r2SCAN run on smithsonite (zinc(II) carbonate) finished: low-frequency dielectric constant = 9.7 [measured: static permittivity = 9.58 (powder, coaxial line at 900 MHz)]
r2SCAN run on BiAg5F8 (space group I-4m2, no. 119) finished: formation energy = -1.57 eV per atom
r2SCAN+rVV10 run on Cs3NbSe4 (space group Pnma) finished: cv at 298 K = 0.238 J/(g K)
r2SCAN and r2SCAN+rVV10 run on SnCs2As2 (space group Ibam, no. 72) finished: clamped-ion dielectric permittivity ε(∞) = 5.79, ionic contribution to the dielectric constant = 4.43, RI = 2.41, birefringence magnitude = 0.549, below-gap reflectance = 0.170, αe = 28.8 Å³ per formula unit
r2SCAN run on rhombohedral BaTiO3 (space group R3m) finished: most intense Raman peak = 303 cm⁻¹, % of total integrated Raman intensity in the dominant peak = 41, scattering efficiency of the strongest Raman line = 2400 ×10⁻⁹ per cm per sr, total Raman scattering efficiency = 5800 ×10⁻⁹ per cm per sr, average high-frequency dielectric constant ε∞ = 5.25 [measured: BaTiO3 (tetragonal perovskite, P4mm): electronic permittivity = 5.3 (single crystal, ellipsometry)]
r2SCAN run on CuHo3SiS7 (space group P6_3, no. 173), calculated at 600 K finished: cubic anharmonic force as a percentage of the harmonic force at classical thermal displacements = 23, Γ_4ph as a percentage of Γ_total for heat-carrying phonons = 14, 100 × κC/(κP + κC) = 23
HSE06 run on ScTaO4 (space group P21/c) finished: clamped-ion dielectric permittivity ε(∞) = 4.45, RI = 2.11, birefringence magnitude = 0.112, below-gap reflectance = 0.127, αe = 9.10 Å³ per formula unit
r2SCAN run on V3GaCoSe8 (space group R3m, no. 160) finished: mean on-site force constant Φii of Co = 120 N/m, mean on-site force constant Φii of Ga = 150 N/m, mean on-site force constant Φii of V = 179 N/m, mean on-site force constant Φii of Se = 134 N/m